HSE predicts that Br_Cl in Ba3Tb2O5Cl2 (#139) (1 in 4) (remark: doubtful) has a calculated maximum bandgap in the neighbourhood of the Fermi energy of 3.740 eV.
r²SCAN gives Sn substituting for Zn in orthorhombic ZnSiN2 (Pna21) (1 in 8) a calculated maximum bandgap in the neighbourhood of the Fermi energy of 1.971 eV and a calculated HOMO-LUMO gap of 1.585 eV.
M06-SX gives Zn_Cd in CdHg2STe2 (#8) (1 in 6) a calculated maximum bandgap in the neighbourhood of the Fermi energy of 0.896 eV and a calculated HOMO-LUMO gap of 0.896 eV.
HSE predicts that N_O (site 1 of 2) in LiGaMn2O6 (#146) (16.7% N) (remark: doubtful) has a calculated maximum bandgap in the neighbourhood of the Fermi energy of 1.834 eV, a calculated HOMO-LUMO gap of 1.834 eV, a total magnetic moment per cell of 5 μB and a maximum site-projected spin moment of 3.016 μB.
GGA-PBEsol gives P_Te in Cd8S5SeTe2 (#25) (1 in 4) (remark: doubtful: the moment doesn't fit the electron count, so bands are partly filled on this k-mesh) a calculated maximum bandgap in the neighbourhood of the Fermi energy of 0.352 eV and a calculated HOMO-LUMO gap of 0.000 eV.
GGA-PBEsol predicts that In_Mn in K2MnCl4Br2 (#139) (1 in 4) (remark: doubtful: the moment doesn't fit the electron count, so bands are partly filled on this k-mesh) has a calculated maximum bandgap in the neighbourhood of the Fermi energy of 0.932 eV and a calculated HOMO-LUMO gap of 0.000 eV.
DD-PBE0 predicts that neutral Y_Sc in Y3Sc2Al3O12 (#230) (80-atom cell) has a calculated maximum bandgap in the neighbourhood of the Fermi energy of 7.030 eV and a calculated HOMO-LUMO gap of 7.030 eV. In the lab, undoped Y3Sc2Al3O12 (garnet, Ia-3d) shows a band gap of 6.0 eV (298 K).
r2SCAN+rVV10 predicts that beta-NiC2O4 (remark: not the ground state) has a calculated maximum bandgap in the neighbourhood of the Fermi energy of 2.229 eV and a calculated HOMO-LUMO gap of 2.229 eV.
HSE predicts that Zr_Sc in LiSc2RuO6 (#14) (1 in 8) (remark: not the ground state; doubtful) has a calculated maximum bandgap in the neighbourhood of the Fermi energy of 1.226 eV.
HSE predicts that Ga_Zn (site 1 of 3) in Cd2HgZn3S6 (#156) (1 in 12) has a calculated maximum bandgap in the neighbourhood of the Fermi energy of 1.312 eV and a calculated HOMO-LUMO gap of 0.000 eV.
HSE gives Hg_Ga in GaAlB2As4 (#38) (1 in 4) a calculated maximum bandgap in the neighbourhood of the Fermi energy of 0.594 eV and a calculated HOMO-LUMO gap of 0.000 eV.
r²SCAN gives a vanadium-for-Hf substitution in Ba3Hf2O7 (#139) (1 in 4) a calculated maximum bandgap in the neighbourhood of the Fermi energy of 1.017 eV and a calculated HOMO-LUMO gap of 0.792 eV.
HSE predicts that Ga3AlP4 (#20) has a calculated maximum bandgap in the neighbourhood of the Fermi energy of 2.284 eV and a calculated HOMO-LUMO gap of 2.284 eV.
HSE06+D3(BJ) gives Sc_Zr in Hf2ZrS4Se2 (#1) (1 in 4) a calculated maximum bandgap in the neighbourhood of the Fermi energy of 1.195 eV and a calculated HOMO-LUMO gap of 0.000 eV.
HSE gives Cr_Mn in a sheet of CaMnCl4 (1 in 6) a calculated maximum bandgap in the neighbourhood of the Fermi energy of 3.597 eV, a calculated HOMO-LUMO gap of 3.597 eV, a total magnetic moment per cell of 29 μB and a maximum site-projected spin moment of 4.642 μB.
DD-RSH-CAM gives neutral V_O (next to 3 Fe and 1 Zr) in Fe2ZrO5 (#63) (48-atom cell) (remark: doubtful) a calculated maximum bandgap in the neighbourhood of the Fermi energy of 2.166 eV.
HSE06+D3(BJ) predicts that Sb_Bi in BiTeO3I (#14) (1 in 4) has a calculated maximum bandgap in the neighbourhood of the Fermi energy of 3.114 eV and a calculated HOMO-LUMO gap of 3.114 eV.
HISS gives ReOCl4 (#79) a calculated maximum bandgap in the neighbourhood of the Fermi energy of 2.502 eV, a calculated HOMO-LUMO gap of 2.502 eV and a maximum site-projected spin moment of 0.439 μB.
vdW-DF2 predicts that Ga_Si in Cu2MnSiS4 (#121) (1 in 5) has a calculated maximum bandgap in the neighbourhood of the Fermi energy of 0.277 eV and a calculated HOMO-LUMO gap of 0.000 eV.
r2SCAN+D3(BJ)-ATM predicts that ZrSnS4 (#1) has a calculated maximum bandgap in the neighbourhood of the Fermi energy of 0.471 eV and a calculated HOMO-LUMO gap of 0.471 eV.
r²SCAN gives W_Cd in chalcopyrite CdSiP2 (1 in 8) a calculated maximum bandgap in the neighbourhood of the Fermi energy of 0.625 eV and a calculated HOMO-LUMO gap of 0.410 eV. Experimentally, undoped CdSiP2 (chalcopyrite, I-42d) has a band gap of 2.34 eV (single crystal, 300 K, optical absorption edge).
HSE gives Te substituting for S (5-fold site) in SrSnS3 (Cmcm) (1 in 18) a calculated maximum bandgap in the neighbourhood of the Fermi energy of 0.890 eV and a calculated HOMO-LUMO gap of 0.890 eV.
r²SCAN predicts that Cs_Rb in Rb2PtH6 (#225) (1 in 16) has a calculated maximum bandgap in the neighbourhood of the Fermi energy of 4.321 eV and a calculated HOMO-LUMO gap of 4.321 eV.
HSE gives K2NaTa3O9 (#164) a calculated maximum bandgap in the neighbourhood of the Fermi energy of 3.619 eV and a calculated HOMO-LUMO gap of 3.619 eV.
HSE predicts that a neutral Au vacancy in Au3VSe4 (P-43m) (32-atom cell) (remark: doubtful: the run may have ended in a false, metastable or unconverged electronic or spin state) has a calculated maximum bandgap in the neighbourhood of the Fermi energy of 1.118 eV and a calculated HOMO-LUMO gap of 0.000 eV.
GGA-PBEsol predicts that a nanosheet of NbSe2I2 has a calculated maximum bandgap in the neighbourhood of the Fermi energy of 0.990 eV and a calculated HOMO-LUMO gap of 0.990 eV.
mBJ predicts that InAs has a calculated maximum bandgap in the neighbourhood of the Fermi energy of 0.555 eV and a calculated HOMO-LUMO gap of 0.555 eV. In the lab, InAs (F-43m) shows a band gap of 0.36 eV.
B1WC predicts that neutral Ar_i in Sr2HgGe (#225) (32-atom cell) (remark: doubtful) has a calculated maximum bandgap in the neighbourhood of the Fermi energy of 0.315 eV and a calculated HOMO-LUMO gap of 0.315 eV.
r²SCAN predicts that neutral Ga_Sb (site 3 of 8) in GaAl7Sb8 (#8) (32-atom cell) has a calculated maximum bandgap in the neighbourhood of the Fermi energy of 1.035 eV and a calculated HOMO-LUMO gap of 0.000 eV.
HSE predicts that Bi_Sb (site 3 of 3) in Al8P2As3Sb3 (#8) (1 in 6) has a calculated maximum bandgap in the neighbourhood of the Fermi energy of 1.335 eV and a calculated HOMO-LUMO gap of 1.335 eV.
DD-RSH-CAM gives Ag substituting for Cd in cubic RbCdF3 (Pm-3m) (1 in 7) (remark: doubtful: the run may have ended in a false, metastable or unconverged electronic or spin state) a calculated maximum bandgap in the neighbourhood of the Fermi energy of 4.626 eV, a calculated HOMO-LUMO gap of 0.000 eV and a maximum site-projected spin moment of 0.636 μB.
HSE gives Pb_Au in K3NaAu2Sb2 (#6) (1 in 8) a calculated maximum bandgap in the neighbourhood of the Fermi energy of 0.405 eV and a calculated HOMO-LUMO gap of 0.000 eV.